| Compound | Space group | System | lab value | Method | Remark | Result |
|---|---|---|---|---|---|---|
| NiAuCu2Sn4 | P3m1 | - | - | LDA | doubtful: it includes the strain energy of another functional's geometry | heat of formation -0.15 eV per atom |
| LiCoF4 | P21/c | +1% uniaxial strain along [010] | - | SevenNet-l3i5 (machine-learned potential) | - | energy relative to the unstrained structure 0.101 meV/atom; uniaxial stress σ (positive in tension) 0.297 GPa |
| Ag2Ga2SSe3 | P3m1 | on the lattice of In2Ga2SSe3 | - | PBE+D3(BJ) | - | density of electronic states g(E) within roughly 0.2 eV on either side of the Fermi level 0.406 states/eV per atom |
| Sn2HfRuO6 | Fm-3m | - | - | SevenNet-l3i5 (machine-learned potential) | - | heat of formation -1.64 eV per atom |
| ordered YIn0.5Al0.5N2 | P3m1 | - | - | PET-OMat-S (machine-learned potential) | - | frequency of the lowest Γ-point optical mode (negative values denote imaginary frequencies) 56.12 cm⁻¹ |
| trigonal K2GeF6 | - | +1.5% axial strain along [0001] at fixed cross-section | - | HSE06@PBE | - | calculated electronic band gap 8.43 eV |
| TaTe4 | P4/mcc | - | TaTe4 (P4cc): volume 28.89 Å³/atom (diffraction) | r²SCAN | - | atomic volume 30.3 Å^3/atom |
| W3Ag | P2/m | (001) biaxial strain, ε∥ = +1%, ε⊥ = 0 | - | PBE | - | nearest-neighbor distance averaged over all atoms 2.712 angstrom; minimum distance from Ag to its nearest neighbors 2.728 angstrom; distance from silver to the furthest atom in its first coordination sphere 3.269 angstrom |